Simulation summary

6H-SiC (P63mc), V substituting for Si (site 2 of 3), 1 in 24 by PBE → a-axis length 3.101 Å, unit-cell parameter c 15.23 Å, average distance from the dopant site to its 4 nearest neighbors 1.965 Å, per-atom volume change ΔV/V_0 0.707 %
KMo3S3 (P6_3/m, No. 176) by LDA → a-axis length 8.518 Å, unit-cell parameter c 4.368 Å [measured: a = 8.72, c = 4.408 Å (Tl2Mo6Se6 type, powder, X-ray diffraction)]
Be2YNbSi2 (P-3m1, No. 164), at a (0001) biaxial strain of +2%, indices referred to the ordered structure's axes by PBEsol → a-axis length 3.797 Å, unit-cell parameter c 7.215 Å
Cu6SnGe (Pmm2) by PBE → a-axis length 4.277 Å, unit-cell edge length b 5.516 Å, unit-cell parameter c 4.679 Å, volumetric mass density 8.612 g cm⁻³, average nearest-neighbor distance 2.623 Å, mean bond length at the Ge site for 12-fold coordination 2.670 Å
LaNiBN (P4/nmm, No. 129) by PBE → a-axis length 3.741 Å, unit-cell parameter c 7.504 Å, volumetric mass density 7.033 g cm⁻³, average nearest-neighbor distance 1.900 Å, separation of the closest pair of atoms 1.448 Å [measured: a = 3.73, c = 7.64 Å (diffraction)]
NbWAl6 (P4/mmm, No. 123) by PBEsol → a-axis length 3.812 Å, unit-cell parameter c 8.396 Å, volumetric mass density 5.969 g cm⁻³, average nearest-neighbor distance 2.696 Å, mean bond length at the Nb site for 12-fold coordination 2.807 Å
pyrite-type OsS2 by PBE → a-axis length 5.661 Å, volumetric mass density 9.311 g cm⁻³, average nearest-neighbor distance 2.310 Å, separation of the closest pair of atoms 2.284 Å [measured: a = 5.63 Å (C2 (pyrite type), diffraction), density 9.47 g/cm³ (cubic)]
Ga2Al4PAs5 (Cm) by PBEsol → a-axis length 14.79 Å, unit-cell edge length b 3.979 Å, unit-cell parameter c 9.497 Å
CoAl (P4/mmm, No. 123), aluminum-site zinc, -0.5% biaxial strain in the (001) plane, 1/16 doping by PBE → a-axis length 2.837 Å, unit-cell parameter c 2.865 Å, average distance from the dopant site to its 8 nearest neighbors 2.483 Å, per-atom volume change ΔV/V_0 0.019 %
GaAlNAs (P3m1) by PBEsol → a-axis length 3.565 Å, unit-cell parameter c 5.990 Å, volumetric mass density 4.674 g cm⁻³, average nearest-neighbor distance 2.060 Å, separation of the closest pair of atoms 1.881 Å
MgCdHgTe3 (Imm2, No. 44) by LDA → a-axis length 4.540 Å, unit-cell edge length b 4.541 Å, unit-cell parameter c 19.10 Å, volumetric mass density 6.073 g cm⁻³, average nearest-neighbor distance 2.766 Å, mean bond length at the Hg site for 4-fold coordination 2.786 Å
ordered Hf1.5Zr0.5NbN3 (P3m1, No. 156), nitrogen-site phosphorus (site 2 of 6), site fraction 1/18 by PBE → a-axis length 3.223 Å, unit-cell parameter c 15.72 Å, average distance from the dopant site to its 6 nearest neighbors 2.447 Å, per-atom volume change ΔV/V_0 2.963 %